DFT results

| formula | symmetry | system | experimental value | method | remark | volume [Å³/atom] |
|---|---|---|---|---|---|---|
| In2AlP2Sb | P-3m1 | - | - | optB88-vdW | - | 22.6 |
| Li₃BrI₂ | Imm2 | - | - | DFT-PBEsol | - | 29.2 |
| Ag₁₂CuAu | Cmmm | -1% [100] uniaxial strain | - | EAM (force field) | - | 16.7 |
| Sn₄ZnSe₂Te₃ | R3m | - | - | PET-OMAD-S (machine-learned potential) | - | 27.2 |
| Mo₂TiZr₂N₅ | R3m | - | - | DFT-PBEsol | - | 10.5 |
| Zr₂WSi₂ | P4/mbm | (001)-plane biaxial strain: +1.6% | - | DFT-PBEsol | - | 17.0 |
| ZrPt2Ge3 | I4/mmm | - | - | DFT-r2SCAN | - | 17.9 |
| Mg6GeO8 | Fm-3m | +0.8% biaxial strain in the (001) plane | - | MACE-MPA-0 (machine-learned potential) | - | 10.3 |
| NiGaSe₂ | P-4m2 | at a pressure of 3 GPa | - | PET-OMat-S (machine-learned potential) | - | 20.8 |
| CuIn₃P₂Te₂ | P-4m2 | - | - | DFT-r2SCAN | - | 27.9 |
| Fe3Sn | P63/mmc | - | volume 13.98 Å³/atom (diffraction) | PET-OMat-S (machine-learned potential) | - | 13.9 |
| Ag3Ga2BiSe6 | C2/m | - | - | DFT-PBEsol | - | 21.0 |
| Hf₆SnBi₂ | P-62m | - | - | DFT-PBEsol | - | 22.3 |
| Cu₂Sn₃GeTe₆ | C2/m | - | - | PET-OMAD-S (machine-learned potential) | - | 25.6 |
| BaMg₂AgSi | I4mm | (001)-plane biaxial strain: +1% | - | PET-OMAD-S (machine-learned potential) | - | 24.8 |
| HfTiIr₄Zn₂ | I-4m2 | (001)-plane biaxial strain: +1.6% | - | PET-OMat-S (machine-learned potential) | - | 15.3 |
| C₂₀H₁₆Br₂ | P-1 | - | volume 10.60 Å³/atom (133 K, diffraction) | r2SCAN+rVV10 | doubtful: the cell isn't fully relaxed | 10.2 |
| ZrNbGe | P4/nmm | - | - | mBEEF | - | 18.3 |
| RuMo₃ | P2₁/m | - | - | DFT-PBEsol | - | 15.0 |
| C2H6Cd | P21/c | - | volume 11.16 Å³/atom (150 K, diffraction) | vdW-DF3-opt2 | - | 10.3 |
| PdZnO2 | R-3m | - | - | MACE-MPA-0 (machine-learned potential) | - | 12.2 |
| Sc₂InS | R3m | - | - | N12 | - | 20.1 |
| Na2Nb2Se3Te | P3m1 | - | - | MACE-MPA-0 (machine-learned potential) | - | 21.8 |
| La₄MgIn₃ | R-3m | - | - | DFT-PBEsol | - | 29.7 |
| C₆F₈O₄ | P-1 | at a pressure of 1.5 GPa | - | r2SCAN+D3(BJ) | - | 10.7 |
| Lu₃Al₇ | Cmmm | - | - | r2SCAN+SOC | - | 19.3 |
| PdSnTeSe₃ | P2₁ | +1% [010] uniaxial strain | - | DFT-r2SCAN | - | 26.8 |
| orthorhombic SrCuO₂ | - | -1% [010] uniaxial strain | - | DFT-PBEsol | doubtful | 13.1 |
| V₂ReS₃Se₃ | Cm | - | - | r2SCAN+D3(BJ) | - | 18.6 |
| Fr₂ZnCdAs₂ | P-6m2 | (0001)-plane biaxial strain: +1% | - | SG4 | - | 33.5 |
| K₂CuAuI₆ | I4/mmm | - | - | DFT-r2SCAN | - | 39.3 |
| Fr4MgP2 | R-3m | - | - | DFT-r2SCAN | - | 48.5 |